triclinic Os3Ir4CeO12 (space group #2) / r²SCAN+U / volume: 11.3 Å^3/atom
tetragonal TiK2TeO6 (space group #99) / HSE / volume: 12.1 Å^3/atom
monoclinic FeRbF3 (space group #12) / r²SCAN+rVV10 / volume: 14.8 Å^3/atom
pyrite-type MgSe2 / HSEsol / volume: 21.9 Å^3/atom
ZnMnRhO4 (space group Imma) / r²SCAN / volume: 10.8 Å^3/atom
TiCuGeAs (space group P4/nmm) / r²SCAN+rVV10 / volume: 15.0 Å^3/atom
SrAu2In2 (space group Pnma) / r²SCAN / volume: 24.8 Å^3/atom; vs experimental value: volume 24.10 Å³/atom (273 K, diffraction)
rhombohedral Rh4Mn2Se3S5 (space group #160) / r²SCAN / volume: 19.0 Å^3/atom
hexagonal ZnAgZr (space group #194) / GGA-PBEsol / volume: 17.1 Å^3/atom
Ba(OH)2·H2O (space group Pnn2) / r²SCAN+rVV10 / volume: 10.2 Å^3/atom
rhombohedral Hg4Sc3C (space group #148) / r²SCAN / volume: 20.9 Å^3/atom
monoclinic CoFeP3S (space group #4) / r²SCAN / volume: 13.1 Å^3/atom